Calculated properties

Within r²SCAN+rVV10, tetragonal S4SeZn5 (I-4, #82) is found to have an elastic shear modulus of 34 GPa and a tensile modulus of 90 GPa.
Within r²SCAN, HfCoGa (P-62m) is found to have an elastic shear modulus of 80 GPa and a tensile modulus of 205 GPa.
monoclinic KO6ScSi2 (C2/c, #15) was studied in r²SCAN, where its elastic shear modulus equals 69 GPa and its tensile modulus equals 173 GPa.
orthorhombic ZnGa2O4 (zinc gallium oxide) (Imma, #74) was studied in r²SCAN+U, where its elastic shear modulus equals 88 GPa and its tensile modulus equals 231 GPa. In the lab, ZnGa2O4 (Fd-3m) shows a Young's modulus of 227 GPa (polycrystal).
Within r²SCAN+U, CsTlNiF6 (Imma) is found to have an elastic shear modulus of 22 GPa and a tensile modulus of 56 GPa.
trigonal Ca3N (calcium nitride) (P-3m1, #164) was studied in GGA-PBEsol, where its elastic shear modulus equals 17 GPa and its tensile modulus equals 44 GPa.
Within r²SCAN, KSmMo2O8 (I-4) is found to have an elastic shear modulus of 38 GPa and a tensile modulus of 99 GPa.
K2PbO3 (Cmc21) was studied in r²SCAN+rVV10, where its elastic shear modulus equals 20 GPa and its tensile modulus equals 52 GPa.
Within r²SCAN+U, Ag2ZnMnO4 (P2/m) is found to have an elastic shear modulus of 40 GPa and a tensile modulus of 111 GPa.
Within r²SCAN, orthorhombic Y2NiGaGe5 (yttrium nickel gallium germanide) (Amm2, #38) is found to have an elastic shear modulus of 56 GPa and a tensile modulus of 138 GPa.
orthorhombic ZrNbB3 (zirconium niobium boride) (Cmcm, #63) was studied in r²SCAN, where its elastic shear modulus equals 222 GPa and its tensile modulus equals 516 GPa.
orthorhombic MgTi3N4 (magnesium titanium nitride) (Cmmm, #65) was studied in r²SCAN, where its elastic shear modulus equals 199 GPa and its tensile modulus equals 477 GPa.